Calculated properties

crystal & space group & case & theory & remark & result & experiment \\
\hline
PdLaGe & P6$_3$/mmc, #194 & - & PBEsol+DMFT & - & maximum long-time d-shell magnetic moment in the paramagnetic phase 0.021 μB; maximum instantaneous local moment of a d shell 0.751 μB; QP mass enhancement 1.010 & - \\
Bi$_2$Pb$_3$S$_6$ & R-3m, #166 & - & rVV10 & - & lowest zone-centre optic mode frequency (negative when imaginary) 22.61 cm^-1 & - \\
CdAu$_2$GeTe$_4$ & I-42m, #121 & - & LAK & - & DOS near E$_F$ (about ±0.2 eV) 0.049 states/eV per atom & - \\
Ni$_4$Cs$_2$Se$_3$S & Amm2, #38 & - & HSE & doubtful: it relaxed to a cell whose proportions differ from the given one's by over 8% & atomic volume 23.3 Å³ per atom & - \\
WNb$_3$ & Fm-3m, #225 & - & SOGGA & - & lowest zone-centre optic mode frequency (negative when imaginary) 170.1 cm^-1 & - \\
AlSnO3 & P-31m & - & GGA-PBEsol & - & atomic volume 13.8 Å³ per atom & - \\
LuMgNO & P4/mmm, #123 & - & HSE & - & calculated smallest valence-to-conduction band gap at the same k-point 2.131 eV & - \\
Nb$_3$Ta$_3$C$_4$ & Amm2, #38 & - & AM05 & - & atomic volume 11.8 Å³ per atom & - \\
InTlCl$_2$F$_4$ & C2/m, #12 & - & GGA-PBEsol & - & G$_{VRH}$ 16.37 GPa; aggregate Young's modulus Y (VRH) 39.51 GPa; Poisson's ratio from the Hill-averaged bulk and shear moduli 0.206; isotropic aggregate V$_P$ 2.894 km s⁻¹; speed of sound (shear waves, polycrystal) 1.760 km s⁻¹ & - \\
CuRuY & Imma, #74 & -2% biaxial strain in the (001) plane & r²SCAN & - & lattice parameter a 4.980 angstrom; b 5.048 angstrom; lattice constant c 7.970 angstrom; mass density 8.404 g cm⁻³; average nearest-neighbor distance 2.661 angstrom; smallest first-neighbour distance of ruthenium 2.524 angstrom & - \\
Ti$_2$NbZrN$_4$ & Pmm2, #25 & - & GGA-PBEsol & - & DOS near E$_F$ (about ±0.2 eV) 0.437 states/eV per atom; G$_{VRH}$ 152.7 GPa; aggregate Young's modulus Y (VRH) 390.2 GPa; Poisson's ratio from the Hill-averaged bulk and shear moduli 0.278; isotropic aggregate V$_P$ 8.524 km s⁻¹; speed of sound (shear waves, polycrystal) 4.728 km s⁻¹ & - \\
InAl2PAs2 & P3m1 & +2% uniaxial strain along [0001] & DD-PBE0 & - & calculated smallest valence-to-conduction band gap at the same k-point 1.307 eV & - \\
Ta$_3$WZr$_2$ & R-3m, #166 & - & r²SCAN & - & ab-plane electron-phonon resistivity at 300 K 65.19 μΩ-cm; phonon contribution to the c-axis resistivity at 300 K 59.70 μΩ-cm; electron-phonon coupling strength λ 0.758; 300 K electron mean free path 1.727 nm & - \\
CaZn3Au4 & P4/mmm & - & DFT-LDA & - & DOS near E$_F$ (about ±0.2 eV) 0.311 states/eV per atom & - \\
ZnNaP & P-6m2, #187 & - & GGA-PBEsol & - & harmonic average of the effective mass of holes over crystal directions 0.257 m₀; G$_{VRH}$ 22.78 GPa; aggregate Young's modulus Y (VRH) 58.61 GPa; elastic stiffness coefficient c$_{11}$ 150.7 GPa; elastic stiffness coefficient c$_{12}$ 53.88 GPa & - \\
LaPtSi3 & I4mm & - & GGA-PBEsol & - & lowest zone-centre optic mode frequency (negative when imaginary) 104.7 cm^-1 & - \\
Zn$_3$PbSe$_4$ & R3m, #160 & - & PBEsol+D3(BJ) & - & calculated bandgap 0.76 eV & - \\
SrPbF6 & P312 & - & r²SCAN & - & atomic volume 18.1 Å³ per atom & SrPbF6 (P42/mmc): volume = 15.20 Å³/atom (diffraction) \\
Sr3W2O9 & R-3m & - & HSE & - & calculated bandgap 3.98 eV & - \\
Al$_6$CuAgBa$_2$ & R-3m, #166 & - & PET-OMat-S (machine-learned potential) & - & G$_{VRH}$ 14.27 GPa; aggregate Young's modulus Y (VRH) 39.18 GPa; elastic stiffness coefficient c$_{11}$ 74.57 GPa; elastic stiffness coefficient c$_{12}$ 50.02 GPa; elastic stiffness coefficient c$_{13}$ 28.43 GPa; elastic stiffness coefficient c$_{33}$ 97.80 GPa & - \\
HfBi$_2$SrO$_6$ & R3, #146 & - & GGA-PBEsol & without LO-TO splitting & top zone-centre optical mode 614 cm^-1 & - \\
TaW$_2$Si$_6$ & Fmmm, #69 & - & r²SCAN & - & DOS near E$_F$ (about ±0.2 eV) 0.245 states/eV per atom & - \\
Al$_2$Pt$_2$VTa & P-4m2, #115 & - & MACE-MPA-0 (machine-learned potential) & without LO-TO splitting & top zone-centre optical mode 271 cm^-1 & - \\
Be$_2$Cd$_3$SSe$_4$ & R3m, #160 & - & SevenNet-l3i5 (machine-learned potential) & without LO-TO splitting & top zone-centre optical mode 515 cm^-1 & - \\
Ga$_3$InPt$_4$Ge$_4$ & P-43m, #215 & - & DFT-LDA & - & DOS near E$_F$ (about ±0.4 eV) 0.324 states/eV per atom & - \\
Ag3Pd5Ni2 & Pm & - & HSE & doubtful & atomic volume 15.2 Å³ per atom & - \\
Ti$_2$Hf$_2$O & P4/mmm, #123 & +2% uniaxial strain along [110] & HSE & - & calculated bandgap 0.00 eV & - \\
B$_3$As$_2$Sb & I-4m2, #119 & +4.5% shear strain between [001] and [110] & PET-OMAD-S (machine-learned potential) & - & average lattice thermal conductivity at 300 K 202.2 W/(m·K); lattice thermal conductivity perpendicular to the c axis at 300 K 239.8 W/(m·K); directionally averaged lattice thermal conductivity at 300 K without isotope scattering 225.4 W/(m·K) & - \\
ZnCd$_3$STe$_3$ & P3m1, #156 & - & r²SCAN & - & atomic volume 31.0 Å³ per atom & - \\
RuN2 & Pnnm & +4.5% uniaxial strain along [001] & DFT-LDA & - & E(ε) − E(0) 20.31 meV per atom; stress along the uniaxial loading direction (positive for tension) 17.02 GPa & - \\
Sc9Ni2Pd & Immm & - & PET-OMat-S (machine-learned potential) & - & ΔH$_f$ -0.30 eV per atom & - \\
Sr2AuO4 & I4/mmm & - & MACE-MPA-0 (machine-learned potential) & - & bulk modulus 92 GPa & - \\